DFT results

With optB88-vdW, we obtain for ordered W0.25Mo0.75Se0.75S0.75Te0.5 (space group Pm) an atomic volume of 21.7 Å^3/atom.
With DFT (PBEsol), we obtain for the (11-20) surface of NiAs-type NiTe (space group P63/mmc) (6.0 Å film) a work function φ of 4.70 eV.
With DFT (PBEsol), we obtain for a neutral Li antisite on the Ti site (Li_Ti) in Li2 O6 Ti1 W1 (space group R3) (simulation box of 40 atoms) a calculated maximum gap around the Fermi energy of 2.269 eV and a calculated HOMO-LUMO gap of 0.208 eV.
Calculations on As1 Au1 Cu2 S2 Se2 (space group Cmm2) with DFT (PBE) yield a D(E) averaged from about 0.4 eV below to about 0.4 eV above E_F of 0.547 states/eV per atom and an enthalpy of mixing ΔH_mix from the P-42m end members AuCu2AsS4 and AuCu2AsSe4 of 3.951 meV per atom.
With PBEsol+D3, we obtain for Pb substituting for Sb in rhombohedral SbI3 (space group R-3) (under -0.5% of biaxial strain in the (0001) plane, 1 in 8) (remark: doubtful: it includes the strain energy of another functional's geometry) a substitution energy E_sub of -0.05 eV.
With SevenNet-l3i5 (machine-learned potential), we obtain for MgZnGeO4 (space group Imma) a bulk elastic modulus of 161 GPa.
Calculations on the hafnium monosilicide(10-10) surface (space group P63/mmc) (12.8 Å thick film) with DFT (PBEsol) yield a γ_surf of 1.51 J/m2.
With DFT (PBE), we obtain for the Al1 N1 Ti2(11-20) surface (space group P63/mmc) (7.5 Å thick film) a γ_surf of 2.22 J/m2.
Calculations on the Bi1 Li1(110) surface (space group P4/mmm) (9.4 Å thick film) with DFT (PBEsol) yield an avg. NN distance r_NN of 3.023 Å, a geometric slab thickness excluding atomic radii of 6.828 Å and a shortest interatomic distance d_min of 2.998 Å.
With PBE+D3(BJ), we obtain for arsenic triselenide (space group C2/m) a formation energy per atom of -0.13 eV atom⁻¹. When As2Se3 (P21/c) is measured, the formation enthalpy is -86.11 kJ/mol, or -0.1785 eV/atom (powder, 298.15 K, fluorine combustion calorimetry).
Calculations on an isolated sheet of Br3 I3 Na2 Re1 with DFT (PBE) (remark: doubtful: it includes the strain energy of another functional's geometry) yield a formation energy per atom of -0.79 eV atom⁻¹.
With HSE06 hybrid DFT, we obtain for alpha-magnesium chloride (space group R-3m) a calculated VBM–CBM gap of 7.03 eV. Experiment gives it a band gap of 7.5 eV (estimated from Cl K X-ray emission and absorption spectra).